Simulation summary

PBEsol predicts that Al1 B3 P4 in P-43m, #215 (+0.5% [111] uniaxial strain) has a theoretical smallest direct gap of 0.807 eV.
PBEsol gives ScGaN2 in P3m1 (on the lattice of ScInN2) a static dielectric constant of 16.8.
PBE gives K1 Li1 Mn1 S2 in I-4m2, #119 (remark: not the ground state) a magnetic moment of 1.00 μB/atom.
BLYP gives Al1 Ga3 In2 N6 in Cm, #8 (-1.5% (100) biaxial strain) a theoretical band gap of 0.84 eV.
PBEsol gives Bi1 In3 Pd8 in P-6m2, #187 (using the Ni8In3Bi cell parameters) a theoretical band gap of 0.00 eV.
LAK predicts that As1 Cl1 Mg1 Zn1 in P3m1, #156 has a formation energy of -0.74 eV/atom.
r2SCAN predicts that Hf1 N1 Ti1 in Pmn2_1, #31 (+1.6% [010] uniaxial strain) has a theoretical band gap of 0.00 eV.
PBEsol gives Al1 Cl6 Cs2 Na1 in Fm-3m, #225 (-1% (001) biaxial strain) a density of 3.346 g/cm³, a mean distance to the nearest neighbour of 2.620 Å, a shortest distance from Cl to its first shell of neighbours of 2.325 Å, a longest distance from Cl to its first shell of neighbours of 2.341 Å and a strain normal to the (001) plane of 0.641 %.
PET-OMat-S+D3(BJ) (machine-learned potential) predicts that antifluorite Na2S in Fm-3m, #225 (-0.5% (001) biaxial strain) has a volume of 22.1 Å³/atom. Experiment gives unstrained Na2S (Fm-3m) a volume of 23.39 Å³/atom (diffraction).
GW (G0W0 from PBE) gives Si5Ge3 in P-43m a theoretical band gap of 0.91 eV.
PBEsol gives C1 O2 in P6_222, #180 (remark: doubtful) a hole mass (harmonic mean over directions) of 1.742 m_e.
PBEsol gives a sheet of ZnTe an electron affinity of 4.20 eV.
PBE predicts that CuAl2-type Ta2Ni in I4/mcm has a formation energy of -0.23 eV/atom.
RPBE predicts that PtPdGeSi in Pmc21 has a volume of 16.4 Å³/atom.
r2SCAN predicts that Sn1 Te4 W1 in P3m1, #156 has a density of states within about 0.2 eV of the Fermi level of 0.442 states/eV per atom.
PBEsol predicts that Ag1 Cu1 S1 in Cmcm, #63 has a lattice constant a of 3.899 Å, a lattice constant b of 6.716 Å, a lattice constant c of 8.051 Å, a density of 6.411 g/cm³, a mean distance to the nearest neighbour of 2.298 Å and a shortest distance from Ag to its first shell of neighbours of 2.416 Å. Experiment gives it a = 4.06, b = 6.66, c = 7.99 Å (diffraction, on the paper's own axes) and a density of 6.194 g/cm³ (stromeyerite, X-ray density).
PBEsol gives cooperite (PtS) (+0.5% (100) biaxial strain) an energy relative to the unstrained cell of 0.842 meV/atom and a mean in-plane stress, positive in tension of 1.513 GPa.
MACE-MPA-0 (machine-learned potential) gives Ag1 In1 Mn1 Pd1 in F-43m, #216 a lowest optical phonon at the zone centre (negative if imaginary) of 100.2 cm⁻¹.
HSEsol predicts that HgS in P63mc (at 12 GPa) has a theoretical band gap of 0.58 eV. In experiments on HgS (P3121) at ambient pressure, the band gap is 2.1 eV (red form).
GFN1-xTB (tight binding) gives Ge3 Si13 in Cm, #8 (-2% [100] uniaxial strain) (remark: doubtful: the gap is so narrow that the bands may be inverted) an electron effective mass of 0.32 m_e.
LAK predicts that O6 Sn5 Zn1 in Cm, #8 has a theoretical band gap of 1.31 eV.
PBE0 gives Au1 Br1 in F-43m, #216 a theoretical band gap of 0.00 eV.
r2SCAN predicts that Cd4S3Se in Pm has a hole mass (harmonic mean over directions) of 0.365 m_e.
PBEsol gives Pd2GeSi in P21/m a volume of 15.2 Å³/atom.